| Crystal | Symmetry | System | measured | Method | Remark | Result |
|---|---|---|---|---|---|---|
| Sr2RuNbO6 | I4/m | -2% uniaxial strain along [110] | - | DFT-PBEsol | - | net magnetic moment μ 0.10 μB per atom |
| TiZrSr<sub>2</sub>O<sub>6</sub> | Fm-3m | - | - | SevenNet-l3i5 (machine-learned potential) | - | atomic volume 13.5 Å3/atom |
| HgIn | R-3m | -2.4% biaxial strain in the (0001) plane | unstrained HgIn (R-3m): volume 24.25 Å³/atom (diffraction) | r²SCAN+SOC | - | atomic volume 24.5 Å3/atom |
| PbCdSTe | R3m | on the lattice of CdHgSTe | - | DFT (LDA) | doubtful | m<sub>e</sub>* 0.54 m₀ |